Computed values

Compound & Space group & Case & experiment & Method & Remark & Result \\
\hline
tetragonal PtCs$_{2}$F$_{4}$Cl$_{2}$ & I4/mmm, #139 & -2% uniaxial strain along [001] & - & r²SCAN & - & static dielectric constant 5.9 \\
cubic MoSi & P2$_{1}$3, #198 & - & - & TPSS & - & density of states within about 0.2 eV of the Fermi energy 0.670 states/eV per atom \\
cubic RhLiAgNaH$_{6}$ & F-43m, #216 & - & - & AM05 & doubtful: it includes the strain energy of another functional's geometry & Na$_{2}$LiRhH$_{6}$–Ag$_{2}$LiRhH$_{6}$ mixing energy (Fm-3m endmembers as reference) -8.003 meV per atom \\
MgZnCd2S2Se2 & Pm & - & - & PBEsol & - & V/N 24.3 Å3/atom \\
NaPtO6I & P312 & - & - & MACE-MPA-0 (machine-learned potential) & - & frequency of the lowest Γ-point optical mode (negative values denote imaginary frequencies) 131.1 cm⁻¹ \\
monoclinic Au$_{4}$Cr & C2/m, #12 & - & - & HSEsol & - & magnetization M 0.00 μB/atom \\
hexagonal SnTaSe$_{2}$ & P-6m2, #187 & - & - & HSE06 & - & density of states within about 0.2 eV of the Fermi energy 0.306 states/eV per atom; average band velocity magnitude at E$_{F}$ 5.865 10⁵ m/s; Hill shear modulus 26.53 GPa; Hill-averaged Young's modulus 70.15 GPa; stiffness matrix element C11 135.4 GPa; stiffness matrix element C12 36.39 GPa \\
orthorhombic strontium stannate (SrSnO$_{3}$) & Cmcm, #63 & - & - & N12 & - & mean high-frequency relative permittivity 4.109; zero-frequency electronic refractive index (directional average) 2.027 \\
cubic Pt$_{4}$LaBa & F-43m, #216 & - & - & MACE-MPA-0 (machine-learned potential) & without LO-TO splitting & ω$_{max}$(Γ) 176 cm⁻¹ \\
ZrSn2S3Se3 & P3m1 & - & - & r2SCAN+D3(BJ) & - & conduction-band effective mass 0.48 m0 \\
MnIr & Pmma & - & MnIr (P4/mmm): volume 13.53 Å³/atom (diffraction) & r2SCAN+SOC & not the ground state; doubtful & V/N 12.3 Å3/atom \\
rhombohedral ordered Ge$_{0.5}$Si$_{5.5}$C & R3m, #160 & -1.6% uniaxial strain along [0001] & - & HSE06 & - & V/N 17.2 Å3/atom \\